DFT results

With PBE, we obtain for NaZnP [F-43m] a density of 3.42 g/cm³, a formation energy with respect to competing phases of 176 meV/atom and a cohesive energy E_c of 2.16 eV atom⁻¹.
With G₀W₀@r2SCAN, we obtain for Ba3Si2B6O16 [P-1] (start: r²SCAN) a minimum over k of E_c(k) − E_v(k) in r2SCAN-based G0W0 of 8.76 eV and a direct QP gap minus fundamental QP gap (G_0W_0 from r2SCAN) of 0.09 eV.
With PBE, we obtain for Cs2Au3S2F [R-3m] an average volume per atom of 33 Å^3/atom.
With r2SCAN, we obtain for YNb4Mn2Fe6 [P6/mmm] an average volume per atom of 15 Å^3/atom.
With r2SCAN, we obtain for Rb2Zr4O9 [R-3m] a formation enthalpy of -3.2 eV atom⁻¹.
Calculations on BaLu2S4 [Cmcm] with r2SCAN yield a formation enthalpy of -2.4 eV atom⁻¹.
Calculations on Na2ZnSn5 [C2] with r2SCAN yield a formation enthalpy of -0.2 eV atom⁻¹.
With r2SCAN+rVV10, we obtain for TlLaAg2Te4 [P4mm] (no spin) a density of 7.69 g/cm³, a cohesive energy E_c of 3.54 eV atom⁻¹ and a DOS at E_F of 0.121 per eV per atom.
With HSE06, we obtain for Na2TiTeO6 [R3] a formation enthalpy of -2.0 eV atom⁻¹.
With DD-r2SCANH, we obtain for Ca2PH [R-3m] an E_g^dir − E_g (DD-r2SCANH) of 0.29 eV.
With r2SCAN+U, we obtain for Cs2CoO3 [C2/m] an average volume per atom of 24 Å^3/atom.
Calculations on BeCl2 (beryllium dichloride) [I-42d] with r2SCAN+U yield a bulk modulus B_0 of 18 GPa.
Calculations on IrSbSe2S [Pnma] with HSE06 yield a theoretical band gap of 1.2 eV.
With HSE06, we obtain for CaYO2(NO2) [Cmm2] a formation enthalpy of -2.2 eV atom⁻¹.
Experiment gives SmCrO3 (Pm-3m) a volume of 11.50 Å³/atom (diffraction). Calculations on SmCrO3 (samarium orthochromite) [R-3c] with PBE yield an average volume per atom of 11 Å^3/atom.
As measured, MgSb2O6 (P42/mnm) has an optical gap of 4.3 eV (powder, optical). With r2SCAN+U, we obtain for MgSb2O6 (magnesium antimonate) [P-31m] a theoretical direct gap E_g^dir of 3.23 eV.
With r2SCAN, we obtain for Mn3Ga2O8 [P-1] (remark: the magnetic order is undecided) a magnetization M of 0.8 Bohr magnetons per atom.
Calculations on KNi2P2 [C2/m] with r2SCAN yield a density of 3.84 g/cm³, a formation energy with respect to competing phases of -48 meV/atom, a cohesive energy E_c of 3.98 eV atom⁻¹ and a DOS at E_F of 0.28 per eV per atom.
Calculations on NaNi2O4 [P2/m] with r2SCAN yield an average volume per atom of 11 Å^3/atom.
With HSE06, we obtain for CsAu2P [I41/amd] a theoretical direct gap E_g^dir of 1.79 eV.
With r2SCAN, we obtain for LiNdS2 [I41/amd] a density of 3.94 g/cm³ and a formation energy with respect to competing phases of 22 meV/atom.
Calculations on NaIrSn3 [P3121] with PBE yield a formation enthalpy of -0.2 eV atom⁻¹.
With r2SCAN+rVV10, we obtain for SrYbSi2P4 [C2] a bulk modulus B_0 of 60 GPa.
Calculations on CsCuF4 [I4/mcm] with r2SCAN yield a formation enthalpy of -2.1 eV atom⁻¹.
With r2SCAN+rVV10, we obtain for BaSiOS2 [Ama2] a theoretical band gap of 3.9 eV.
Calculations on Li2PdS2 [C2/m] with r2SCAN+rVV10 yield an average volume per atom of 17 Å^3/atom.
Calculations on KGdZnS3 [Cmcm] with PBE yield a largest local moment of 6.87 μ_B, a J_s of 0.00 T and an energy of the lowest non-ferromagnetic order relative to the ferromagnetic state of -5 meV per magnetic atom.
With r2SCAN+U, we obtain for Ca2Ni3O6 [C2/m] (remark: the magnetic order is undecided) a largest local moment of 1.67 μ_B, a J_s of 0.00 T and an energy of the lowest non-ferromagnetic order relative to the ferromagnetic state of 0.0 meV per magnetic atom.
With HSE06, we obtain for Cs3PtF [R-3c] a theoretical direct gap E_g^dir of 2.33 eV.
Calculations on Sr2CuRuO6 [I4/m] with r2SCAN yield a theoretical band gap of 0.0 eV.
As measured, Ni(OH)2 (P-3m1) has a band gap of 3.5 eV (powder, UV-Vis diffuse reflectance edge). With r2SCAN, we obtain for Ni(OH)2 (nickelous hydroxide) [Pmn21] a theoretical band gap of 2.5 eV.
With r2SCAN+rVV10, we obtain for LuAuO2 [P63/mmc] a theoretical band gap of 2.7 eV.